Compound & Symmetry & System & experimental value & Functional & Remark & Result \\
\hline
SrCrF$_4$ & No. 140 & alternating spin-up and spin-down (101) planes & - & PBEsol & - & largest spin moment on one atom 2.953 μB; energy relative to the ferromagnetic start -4.08 meV per Cr atom \\
Eu$_2$H$_3$Cl & No. 164 & +0.8% equibiaxial strain in (0001) & - & HISS & - & largest spin moment on one atom 6.820 μB; energy relative to the unstrained cell 0.724 meV/atom; mean in-plane stress, positive in tension 0.860 GPa \\
CsCrV$_2$O$_7$ & No. 13 & - & - & r2SCAN & - & largest spin moment on one atom 2.840 μB \\
MnBr$_3$ (manganese tribromide) & No. 148 & alternating spin-up and spin-down (0001) planes & - & HSE06 & - & largest spin moment on one atom 4.059 μB \\
Mg$_4$CrSTe$_4$ & No. 82 & - & - & PBEsol & - & largest spin moment on one atom 3.468 μB; density of states within about 0.2 eV of the Fermi level 0.320 states/eV per atom; spin polarisation near the Fermi level 100 % \\
MnPdP & No. 59 & AFM ↑↑↓↓ & - & r2SCAN & - & largest spin moment on one atom 2.233 μB \\
La3CeCu2O8 & Amm2 & at 6 GPa & - & HSE06 & - & largest spin moment on one atom 0.042 μB \\
RuAg$_2$Cu$_3$ & No. 156 & - & - & PBEsol & doubtful & largest spin moment on one atom 0.411 μB \\
tolbachite (copper(II) chloride) & No. 12 & - & ordered moment 0.5 μB (monoclinic layered, for Cu, 2 K, neutron powder diffraction) & LDA & - & largest spin moment on one atom 0.454 μB \\
Tl$_2$MnSnTe$_4$ & No. 121 & - & - & Hartree-Fock & - & largest spin moment on one atom 4.743 μB \\
Mn$_2$Ga$_2$S$_5$ & No. 164 & ferromagnetic configuration & - & M06-SX & - & largest spin moment on one atom 4.552 μB \\
Hf$_2$CoN$_2$ & No. 139 & - & - & r2SCAN & doubtful & largest spin moment on one atom 1.043 μB \\
FePd$_2$Cu & No. 139 & AFM ↑↑↓↓ & - & HSE06 & - & largest spin moment on one atom 3.620 μB; energy relative to the parallel start 60.61 meV per Fe atom \\
RbCrVCl6 & P-31c & +1.5% biaxial strain in the (0001) plane, other dimensions held & - & r²SCANh & - & largest spin moment on one atom 3.051 μB \\
β-triuranium octoxide & - & - & - & HSE12s & - & largest spin moment on one atom 0.876 μB \\
Ba2LuRuO6 & Fm-3m & - & ordered moment 2.06 μB (powder, for Ru, neutron diffraction) & WC & - & largest spin moment on one atom 1.666 μB \\